Simulation summary

| Crystal | Space group | Case | expt. | Method | Remark | Computed smallest direct gap [eV] |
|---|---|---|---|---|---|---|
| orthorhombic Ba2GdInTe5 | Cmc2_1, orthorhombic | geometry optimized at the r²SCAN+rVV10 level | - | PBE0 | - | 2.02 |
| monoclinic Tl2Te3 (dithallium tritelluride) | Cc, monoclinic | geometry optimized at the r²SCAN+rVV10 level | Tl2Te3 (C2/c): band gap = 0.68 eV | G₀W₀@PBE | - | 1.00 |
| CsSc(SeO3)2 | Pnma | - | optical gap = 5.2 eV (298 K, UV-vis diffuse reflectance) | hybrid DFT (HSE06) | - | 5.91 |
| alpha-tellurium dioxide | - | based on the r2SCAN crystal structure | smallest direct gap = 3.79 eV (alpha-TeO2 (paratellurite), powder, diffuse reflectance spectroscopy) | G₀W₀@PBE | - | 4.44 |
| monoclinic germanium phosphide | - | geometry optimized at the r²SCAN+rVV10 level | band gap = 0.9 eV | HSE06 with spin-orbit coupling | - | 1.34 |
| tetragonal magnesium hydride | - | - | - | MS2 | - | 5.19 |
| pyrite-type ruthenium disulfide | - | based on the r2SCAN crystal structure | smallest direct gap = 1.85 eV | DD-r²SCANH with spin-orbit coupling | - | 1.60 |
| orthorhombic Cs2HgSe2 | Pbam, orthorhombic | - | optical gap = 3.0 eV (at an unstated temperature, by diffuse reflectance, on a powder) | r²SCAN0 | - | 3.75 |
| stannite copper zinc germanium selenide | I-42m, tetragonal | based on the r2SCAN crystal structure | Cu2ZnGeSe4 (I-4): band gap = 1.38 eV (powder, diffuse reflectance) | HLE17 | - | 0.22 |
| RbAuI3 | C2/m | on the r2SCAN+rVV10 structure | - | DD-RSH-CAM | - | 1.12 |
| ThOTe | P4/nmm | on the r2SCAN structure | optical gap = 1.45 eV (at an unstated temperature, by optical absorption, on a single crystal) | an optimally tuned hybrid with spin-orbit coupling | it relaxed far from the starting structure | 1.35 |
| orthorhombic Ba2InSbSe5 | Cmc2_1, orthorhombic | geometry optimized at the r²SCAN+rVV10 level | - | G₀W₀@r²SCAN | - | 2.28 |